We ran r2SCAN+rVV10 on InBa$_{3}$Se$_{4}$Cl (space group I4/mcm) and found that its compression modulus is 39 GPa.

We ran DFT (r2SCAN) on barium titanium nitride (BaTiN₂) (space group P2₁/c) and found that its net magnetization is 0.00 μB/atom.

We ran r2SCAN+rVV10 on K₂TiSi₃O₉ (space group P6₃/m) and found that its electron effective mass m* is 5.45 m_0.

When a (100) slab of Nb$_{5}$TiC$_{4}$ (space group C2/m) is calculated with learned potential, on a structure that it relaxed and DFT didn't, the hydrogen adsorption energy predicted by a machine-learning interatomic potential on a structure optimised by the potential rather than by DFT is -1.03 eV, the nitrogen adsorption energy predicted by a machine-learning interatomic potential on a structure optimised by the potential rather than by DFT is -4.01 eV and the adsorption energy of H relative to that of N from a machine-learned potential, on a structure relaxed with that potential rather than DFT is 2.979 eV.

When Y12Ni6Cd (space group Im-3) is calculated with DFT (r2SCAN) (remark: the magnetic order is undecided), the net magnetization is 0.10 μB/atom.

When CrIn$_{3}$F$_{6}$ (space group Pmn2$_{1}$) is calculated with r2SCAN+U (remark: the magnetic order is undecided), the largest local moment is 2.40 μB, the volume magnetization μ$_{0M}$ is 0.19 T and the energy gain of the FM state over the most stable alternative spin configuration is 0.0 meV per magnetic atom.

When Bi$_{2}$Tl (space group P6/mmm) is calculated with RPBE (remark: +1.77 eV on another face), the N adsorption energy (RPBE) is 1.99 eV.

When SnCaSr (space group Pnma) is calculated with hybrid DFT (HSE06), the computed energy gap is 0.61 eV.

When cubic ZrC (spin polarization neglected) is calculated with DFT (r2SCAN), the crystallographic density D$_{x}$ is 6.55 g/cm^3, the cohesive energy per atom is 7.65 eV atom⁻¹ and the density of states at the Fermi level is 0.128 per eV per atom. Experimentally, ZrC (B1, Fm-3m) has a cohesive energy of 1530 kJ/mol. Experimentally, ZrC (Fm-3m) has a density of 6.63 g/cm³ (298 K).

When AgKCO$_{3}$ (space group Ibca) is calculated with the study of doping limits (r2SCAN, against HSE06's band edges), the n-type dopability limit below the conduction-band minimum (CBM) is 1.43 eV and the E$_{F}$ − E$_{V}$ at the p-type doping limit is -0.36 eV.

When samarium magnesium sulfide (Sm₂MgS₄) (space group Fd3̄m) is calculated with DFT (r2SCAN), the crystallographic density D$_{x}$ is 4.14 g/cm^3 and the ΔE vs. competing phases is 60 meV/atom.

We ran DFT (r2SCAN) on the $\mathrm{Na_{i}}$ defect in B-type Dy$_{2}$O$_{3}$ (remark: 4f moments left out) and found that its relaxation volume of one Na interstitial is 7.1 Å3 and its change in total magnetization of the cell upon insertion of one Na atom is 0.00 μB.

We ran DFT (r2SCAN) on Pt$_{4}$Y$_{3}$Ge$_{6}$ (space group P2$_{1}$/m) and found that its compression modulus is 130 GPa.

When ZrSi$_{2}$O$_{6}$ (space group C2/c) is calculated with DFT (r2SCAN), the self-trapped hole level depth is 2.42 eV and the E$_{ST}$(h⁺) is 0.85 eV.

We ran hybrid DFT (HSE06) on TaKB$_{2}$O$_{6}$ (space group Pmn2$_{1}$) and found that its computed E$_{g}$^dir is 5.58 eV.

When V$_{64}$MgSi$_{31}$C$_{32}$ (space group P$\bar{6}$m2) is calculated with DFT (PBEsol), the crystallographic density D$_{x}$ is 5.33 g/cm^3, the ΔE vs. competing phases is 22 meV/atom and the density of states at the Fermi level is 0.59 per eV per atom.

When Li$_{2}$Ge$_{2}$O$_{5}$ (space group Ccc2) is calculated with HSE06 (on a learned potential's structures, which DFT didn't relax again where its forces were small, with any size correction from that potential's own relaxations, and in HSE06's lattice) (remark: here with no correction for the supercell's size), the HSE06-calculated migration energy E$_{m}$ for 3D diffusion of H_i is 1.065 eV.

We ran r2SCAN+U on La2NiO4 (space group Cmce) and found that its elastic shear modulus is 70 GPa and its Young's modulus is 181 GPa.

We ran DFT (r2SCAN) on the $\mathrm{F_{i}}$ defect in SnAg$_{5}$Mg$_{2}$ (space group Pbam) and found that its binding energy of a single interstitial F atom is 3.23 eV, its relaxation volume of one F interstitial is 14.6 Å3 and its change in total magnetization of the cell upon insertion of one F atom is 0.00 μB.

When rock-salt GdN is calculated with r2SCAN+rVV10, the atomic volume is 15.2 Å3/atom. As measured, it has a volume of 15.62 Å³/atom (diffraction).

When a (0001) slab of Nb$_{2}$Mn$_{2}$Zn$_{2}$O$_{9}$ (space group P$\bar{3}$c1) is calculated with DFT (r2SCAN), the surface energy γ is 1.02 J m⁻².

When NaBa3IrO6 (space group R-3c) is calculated with DFT (r2SCAN), the largest local moment is 0.82 μB and the volume magnetization μ$_{0M}$ is 0.00 T.

We ran an optimally tuned hybrid (PBE-based) on ZrCuSiAs-type LaZnAsO (space group P4/nmm) and found that its tuned short-range Fock exchange fraction α is 23.6 % and its Wannier function spread (tuning orbital) is 3.59 Å².

When CdBeGe$_{2}$P$_{4}$ (space group I$\bar{4}$2m) is calculated with DFT (r2SCAN), the atomic volume is 19.8 Å3/atom.

We ran DFT (r2SCAN) on BaAg2F4 (space group I41/a) and found that its compression modulus is 41 GPa.

When ZnCu$_{2}$GeSe$_{2}$S$_{2}$ (space group Pmn2$_{1}$) is calculated with DFT (r2SCAN), the crystallographic density D$_{x}$ is 5.03 g/cm^3, the ΔE vs. competing phases is 7 meV/atom and the cohesive energy per atom is 3.50 eV atom⁻¹.

We ran r2SCAN+rVV10 on interstitial Fe in MgCdZn2Se4 (space group I-42m) (remark: may include the filling of a band) and found that its binding energy of a single interstitial Fe atom is -3.23 eV.

We ran an optimally tuned hybrid with spin-orbit coupling on LuSnSbO6 (space group P312) and found that its computed energy gap is 5.62 eV.

When a neutral Mg vacancy in Ba4MgAg3 (space group Pmm2) (Mg-rich) is calculated with DFT (PBEsol), the defect formation enthalpy ΔH$_{f}$ is 0.28 eV.

When a (101) slab of Ga$_{7}$Mg$_{16}$BiAg$_{8}$Te$_{32}$ (space group I$\bar{4}$2m) is calculated with DFT (r2SCAN), the surface energy γ is 0.38 J m⁻².

When SnHfO$_{4}$ (space group Cmmm) is calculated with r2SCAN+rVV10, the crystallographic density D$_{x}$ is 8.15 g/cm^3, the ΔE vs. competing phases is 33 meV/atom and the cohesive energy per atom is 6.47 eV atom⁻¹.

We ran DFT (PBEsol) on Bi$_{5}$Sr$_{8}$As (space group I$\bar{4}$) and found that its atomic volume is 34.9 Å3/atom.